First-principles data

rev-vdW-DF2 run on 2H-tungsten(IV) sulfide in P6_3/mmc, No. 194 finished: cell volume per atom = 18.0 Å^3/atom; vs experiment: volume = 17.68 Å³/atom (diffraction)
GGA-PBEsol run on TaSiC2 in R3m finished: cell volume per atom = 12.2 Å^3/atom